DFT results

1. ZnCdAs2P2 (space group P1): r2SCAN+rVV10 volume 21 Å^3/atom
2. TiTaWMo (space group Cmm2): LDA volume 16 Å^3/atom
3. B20 CoSi, [111] axis strained uniaxially by -1.5%: WC volume 11 Å^3/atom
4. Ga3B4P7 (space group I-4m2): r2SCAN+D4 volume 15 Å^3/atom
5. Ba6ZrSe8 (space group Fm-3m): optB88-vdW volume 38 Å^3/atom
6. ZrMo5 (space group P4/mmm): PBEsol volume 16 Å^3/atom
7. Zr2Ti2PbGa (space group I4mm): MACE-MPA-0 (machine-learned potential) volume 21 Å^3/atom
8. LaYInCd (space group F-43m): PBEsol volume 27 Å^3/atom
9. rock-salt MgTe: PET-OMAD-S (machine-learned potential) volume 26 Å^3/atom; vs observed: MgTe (P63mc): volume = 33.00 Å³/atom (diffraction)
10. GdVO4 (space group P4/nbm): HISS volume 12 Å^3/atom; vs observed: GdVO4 (I41/amd): volume = 13.86 Å³/atom (293 K, diffraction)
11. Cd2SnSiP4 (space group I-4): r²SCAN volume 23 Å^3/atom
12. Nb3C2 (space group P4/mbm): PET-OMat-S (machine-learned potential) volume 12 Å^3/atom
13. Ca3Ta2O8 (space group C2/m): r2SCAN+D3(BJ)-ATM volume 14 Å^3/atom
14. In2AlGaSe4 (space group P1): PET-MAD-S 1.6 (machine-learned potential) volume 28 Å^3/atom
15. BaPdSnSi2 (space group I4mm): r²SCAN volume 23 Å^3/atom
16. TiNbC (space group R-3m): SG4 volume 13 Å^3/atom
17. ZrSe3 (space group P21/m), -3% biaxial strain in the (001) plane: HSE06+D3(BJ) volume 21 Å^3/atom; vs observed: unstrained ZrSe3 (P21/m): volume = 23.89 Å³/atom (diffraction)
18. MgPb2SnTe4 (space group P2/m): HSE06 volume 32 Å^3/atom
19. K2NaAu3C6 (space group C2/m): PBEsol volume 21 Å^3/atom
20. VRu3O8 (space group Immm): PBEsol volume 10 Å^3/atom
21. Rb2Li2TeSe (space group Imma): HSE06 volume 30 Å^3/atom
22. CdZnSSe (space group R3m): PBEsol volume 23 Å^3/atom
23. Li7TaO6 (space group R3), -2.4% biaxial strain parallel to (0001): LDA volume 9 Å^3/atom
24. InGaAl2N4 (space group Amm2), -1.5% biaxial strain parallel to (001): MACE-MPA-0 (machine-learned potential) volume 12 Å^3/atom